Calculated properties

HISS gives trigonal Sn₂GeC₅ (No. 156) (remark: doubtful) a calculated smallest direct gap of 0.431 eV. PBEsol gives tetragonal BaO2 (I4/mmm) (+3% shear strain between [001] and [110]) (remark: without LO-TO splitting) a highest zone-center phonon of 920 cm⁻¹. In the lab, unstrained BaO2 (I4/mmm) shows a highest zone-centre phonon of 843 cm⁻¹ (powder, Raman). r²SCAN-L gives orthorhombic Yb₂AgRu₃Si₄ (No. 21) (remark: 4f levels left out) a calculated band gap of 0.00 eV. HSE03 gives Hf4N (Pm-3m) (-2.25% uniaxial strain along [001]) a volume of 18.2 Å³ per atom.